crystal	symmetry	system	functional	result	experimental value
As$_4$Ga$_5$InP$_2$	No. 6	-	PET-OMAD-S (machine-learned potential)	bulk modulus 66 GPa	-
2H-tantalum disulfide	-	at 6 GPa	PBE+SOC	density of states within about 0.2 eV of the Fermi level 0.725 states/eV per atom	-
barium zirconium tin oxide (Ba$_2$ZrSnO$_6$)	No. 123	-	GW (G0W0 from PBEsol)	theoretical band gap 4.6 eV	BaZr0.5Sn0.5O3 (alloy, Pm-3m): band gap 4.2 eV (UV-vis diffuse reflectance at room temperature)
ordered In$_{0.6}$Ga$_{0.4}$Sb	No. 160	-	DFT-LDA	density of states within about 0.2 eV of the Fermi level 0.033 states/eV per atom	-